MgHf$_{2}$N (space group #160) was studied in HSE06 hybrid DFT (remark: doubtful: it includes the strain energy of another functional's geometry), where its energy relative to the R-3m structure equals 8.98 meV/atom. Sn$_{2}$Cu$_{5}$S$_{7}$ (space group #5) was studied in LAK, where its computed band gap equals 0.00 eV. Experimentally, Sn2Cu5S7 (C2) has an optical gap of 1.45 eV (film, direct, p-type, 5.3e20 cm-3 holes, Tauc plot). Within DFT (PBEsol), Na$_{2}$ScTiS$_{4}$ (space group #10) (remark: doubtful) is found to have a density of states within about 0.2 eV of the Fermi level of 0.465 states/eV per atom. Within r2SCAN meta-GGA, AsTe2 (space group C2/m) is found to have a lattice constant a of 15.10 Å, a lattice constant b of 4.018 Å, a lattice constant c of 6.265 Å, a density of 6.151 g/cm³, a mean distance to the nearest neighbour of 2.695 Å and a β of the conventional cell of 110.3 °. C$_{36}$H$_{22}$Br$_{3}$N$_{10}$ (space group #2) was studied in r2SCAN+D3(BJ), where its volume equals 11.8 Å³ per atom. Experimentally, C36H22Br3N10 (P-1) has a volume of 12.88 Å³/atom (293 K, diffraction). Within HSE06 hybrid DFT, 36H-SiC (+6.75% shear strain between [0001] and [11-20]) is found to have a computed band gap of 2.24 eV. As measured, unstrained SiC (phase not stated) has a band gap of 3.26 eV. Within SCAN+rVV10, Co$_{3}$Pt$_{2}$Al$_{3}$ (space group #166) is found to have a density of states within about 0.2 eV of the Fermi level of 0.500 states/eV per atom, a spin polarisation near the Fermi level of -39.56 % and a largest spin moment on one atom of 1.936 μB. RhZn$_{2}$Ga (space group #11) (+1% biaxial strain in the (001) plane) was studied in PET-MAD-S 1.6 (machine-learned potential), where its volume equals 14.1 Å³ per atom. Within TASK, CdGeGa2O5 (space group P3m1) is found to have a mean electron effective mass of 0.32 electron masses. La8Pd2Ag (space group C2/m) was studied in DFT (PBEsol), where its volume equals 28.9 Å³ per atom. Sr2La2ZnW2O12 (space group R-3) was studied in HSE03, where its computed smallest direct gap equals 4.501 eV. Sr2AuIn (space group Amm2) was studied in HSE06 hybrid DFT (remark: without LO-TO splitting), where its highest zone-center phonon frequency equals 134 cm⁻¹.